TiNbTa8Mo2 (P-1) by PBEsol => polycrystalline longitudinal sound velocity 4.516 km/s, speed of sound (shear waves, polycrystal) 2.140 km/s, Debye temperature from elastic wave velocities 278.1 K
Hf2Zr2Pt3Au (I4mm) by PET-OMat-S (machine-learned potential) => speed of sound (shear waves, polycrystal) 1.851 km/s, Debye temperature from elastic wave velocities 230.3 K
Pt3Al (P4/mbm), Sc substituting for Al, 1 in 8 by r2SCAN => energy of substitution -1.09 eV
Al3GaN2PSb (Amm2) by PET-OMat-S (machine-learned potential) => mixing enthalpy with respect to Amm2 Ga4N2PSb and Amm2 Al4N2PSb 0.540 meV/atom
Ca2CuAl3 (P63/mmc), (10-10) surface plane, 9.7 Å thin film by SevenNet-l3i5 (machine-learned potential) => specific surface energy 0.59 J/m^2
AlIn2Ga3As2Sb4 (C222) by r2SCAN+D3(BJ)-ATM+SOC => electronic density of states near the Fermi level (within about 0.4 eV) 0.365 states/eV per atom
CoIn6 (P4/mmm), point defect Ga_In (site 1 of 3), 1 out of 24 by HSE06 (remark: doubtful: it includes the strain energy of another functional's geometry) => energy of substitution 0.04 eV
H6InGaN2F6 (Cm) by r2SCAN => density 3.498 g/cm^3, mean nearest-neighbor separation 1.471 Å, a 9.731 Å, unit cell dimension b 5.693 Å, lattice constant c 5.700 Å, lattice parameter β (conventional cell) 90.64 degrees
FeSeS (P213), (001) surface, 5.5 Å film by PBEsol => specific surface energy 1.17 J/m^2
Nb6WRh (I4/mmm), (1 0 0) surface plane, 4.6 Å thin film by HSE06 => electronic density of states near the Fermi level (within about 0.2 eV) 0.929 states/eV per atom
CsSnSb (C2/m), neutral Cs vacancy, 36-atom cell by r2SCAN => electronic density of states near the Fermi level (within about 0.4 eV) 0.197 states/eV per atom
MgSb2F8, neutral point defect Vac_F (site 1 of 3) in a sheet, 33-atom host supercell by r2SCAN+D3(BJ)-ATM (remark: doubtful) => ionisation energy 4.49 eV
SrTiN2, (100)-oriented film, roughly 10 Å in thickness, outermost Ti sites occupied by Ge by PBEsol => theoretical band gap 0.74 eV
Zr6PdSe2, (10-10)-oriented film, approximately 13 Å thick, indexed in the ordered unit cell, with Hf on the outermost Zr sites by PBEsol => work function Φ 3.71 eV
MgScPd4Ga2 (R-3m), (10-10) surface plane, 6.4 Å thin film by PBEsol => electronic density of states near the Fermi level (within about 0.2 eV) 0.512 states/eV per atom
TeS (P212121) by r2SCAN+D3(BJ) => theoretical largest energy gap near the Fermi level 1.088 eV, theoretical E_gap (HOMO-LUMO) 1.088 eV
stannite Cu2ZnGeSe4 (I-42m), As substituting for Se, 1 in 16 by r2SCAN+D3(BJ)+SOC (remark: doubtful: it includes the strain energy of another functional's geometry) => energy of substitution 0.92 eV
sodium chromate(VI) (I-42m), (1 0 0) surface plane, 8.3 Å thin film by HSE12s => theoretical band gap 4.50 eV
MgZrPdCu (F-43m), (1 1 0) surface plane, 9.1 Å thin film by r2SCAN+SOC (remark: doubtful: it includes the strain energy of another functional's geometry) => specific surface energy 1.48 J/m^2
YScAlN3 (Cm) by r2SCAN => effective mass of electrons 0.35 m₀
GeSbSe (C2/m), 2D sheet, number of layers: 2 by PBEsol+D3(BJ) => electron affinity 4.39 eV
plumbous oxide (Fm-3m) by r2SCAN => average volume per atom 17.7 Å³ per atom [measured: PbO (P4/nmm): volume = 19.67 Å³/atom (182 K, diffraction)]
BaSrTiSe4 (P21/m), point defect Nb_Ti, 1 out of 4 by ωB97X (remark: doubtful) => theoretical largest energy gap near the Fermi level 6.414 eV
PuOCl (P4/nmm), (100) surface, 3.9 Å film by MACE-MPA-0 (machine-learned potential) => specific surface energy 0.29 J/m^2